[r²SCAN0] La4Cu6MnS10 in P-1: calculated band-gap energy = 3.4 eV
[QSGW with the vertex] spinel Sn3N4 in Fd-3m, on the r2SCAN structure: calculated band-gap energy = 1.9 eV; vs observed: band gap 1.6 eV (powder, soft X-ray absorption and emission spectroscopy)
[PBE+D3] IrS2 in Pnma: calculated band-gap energy = 0.5 eV; vs observed: optical gap 0.9 eV (298 K)
[r²SCAN+D3] TmFeO3 in Pnma (remark: 4f levels left out): calculated band-gap energy = 1.6 eV
[DD-r²SCANH] rhombohedral Bi2Te3 in R-3m, after r2SCAN+rVV10 structural relaxation (remark: without spin–orbit coupling, which may invert its bands): calculated band-gap energy = 0.8 eV; vs observed: band gap 0.15 eV (tellurobismuthite)
[vdW-DF3-opt2] RhSi in P21/c: calculated band-gap energy = 0.0 eV
[B3LYP] Mn2ZnAs2 in P-3m1, with r2SCAN cell and atomic positions: calculated band-gap energy = 1.5 eV
[an optimally tuned hybrid with spin-orbit coupling] ordered GaSn0.5Ge0.5S3 in Fdd2, after r2SCAN+rVV10 structural relaxation: calculated band-gap energy = 2.7 eV
[PBE0] perovskite KZnF3 in Pm-3m: calculated band-gap energy = 7.0 eV
[SCAN] γ-Si3N4 in Fd-3m: calculated band-gap energy = 4.0 eV; vs observed: band gap 4.8 eV (c (cubic))
[DFT-HSE06] cubic perovskite LiBaF3: calculated band-gap energy = 8.7 eV; vs observed: band gap 9.8 eV
[revPBE+D3] calcite-type VBO3 in R-3c: calculated band-gap energy = 0.0 eV
[DD-r²SCANH] SmBiW2O9 in Pnma, on the r2SCAN structure (remark: 4f levels left out): calculated band-gap energy = 5.2 eV
[HISS] NiNb2O6 in Pbcn, on the r2SCAN+U structure: calculated band-gap energy = 5.0 eV; vs observed: band gap 2.2 eV (columbite-type orthorhombic)
[mTASK] Y3Ga5O12 in Ia-3d, with r2SCAN cell and atomic positions: calculated band-gap energy = 5.6 eV; vs observed: band gap 6.6 eV (garnet, 298 K)
[r²SCAN0] CdMoTeO6 in P-421m, on the r2SCAN+rVV10 structure: calculated band-gap energy = 5.3 eV; vs observed: band gap 3.59 eV (tetragonal)
[PBE0] NaGe3P3 in Pmc21: calculated band-gap energy = 2.5 eV; vs observed: band gap 2.06 eV (powder, diffuse reflectance)
[RPBE] monoclinic Ga2S3: calculated band-gap energy = 1.7 eV; vs observed: band gap 3.05 eV (monoclinic, single crystal, 300 K, thermoreflectance)
[HSE06 with spin-orbit coupling] rhombohedral SbI3 in R-3, after r2SCAN+rVV10 structural relaxation: calculated band-gap energy = 2.2 eV; vs observed: band gap 2.1 eV (single crystal, 295 K, optical absorption)
[B3LYP] CsCuS6 in P-1, after r2SCAN+rVV10 structural relaxation (remark: it relaxed far from the starting structure): calculated band-gap energy = 2.2 eV; vs observed: band gap 2.2 eV
[B3LYP] chalcopyrite-type ZnGeP2: calculated band-gap energy = 2.1 eV; vs observed: band gap 2.0 eV (single crystal, absorption edge and electroreflectance)
[DD-RSH-CAM] 2-MnP4 in P-1, with r2SCAN cell and atomic positions: calculated band-gap energy = 1.6 eV; vs observed: MnP4 (monoclinic 8-layer (8L), C2/c): band gap 0.28 eV (single crystal, thermal gap, twice the resistivity activation energy, resistivity vs temperature)
[RPBE] CsBi4Te6 in C2/m (remark: it relaxed far from the starting structure): calculated band-gap energy = 0.7 eV; vs observed: band gap 0.1 eV (powder, 295 K, infrared diffuse reflectance)
[DFT-HSE06] scheelite-type ZrGeO4: calculated band-gap energy = 5.8 eV
[HSE06 with spin-orbit coupling] xenotime YPO4, with r2SCAN cell and atomic positions: calculated band-gap energy = 7.8 eV; vs observed: optical gap 8.55 eV (powder, 7 K, exciton peak in VUV luminescence excitation spectrum)
[optB86b-vdW] orthorhombic CaCl2 in Pnnm: calculated band-gap energy = 5.4 eV; vs observed: band gap 10.5 eV (single crystal, XPS and quantum yield)
[DFT-HSE06] rhombohedral TiF3 in R-3c: calculated band-gap energy = 2.5 eV
[DFT-HSE06] defect chalcopyrite HgIn2Se4, after r2SCAN+rVV10 structural relaxation: calculated band-gap energy = 1.4 eV; vs observed: band gap 1.58 eV (experimental column of Table 2)
[r²SCAN0] La4InSbS9 in P41212: calculated band-gap energy = 4.2 eV; vs observed: optical gap 2.07 eV
[B3LYP] orthoferrite YbFeO3 in Pnma: calculated band-gap energy = 3.3 eV; vs observed: optical gap 2.1 eV (orthorhombic)
[RPBE] Tl2Cu2SnS4 in Ibam: calculated band-gap energy = 0.4 eV; vs observed: band gap 1.4 eV (powder)
[revPBE+D3] Hg2SO4 in P2/c: calculated band-gap energy = 2.2 eV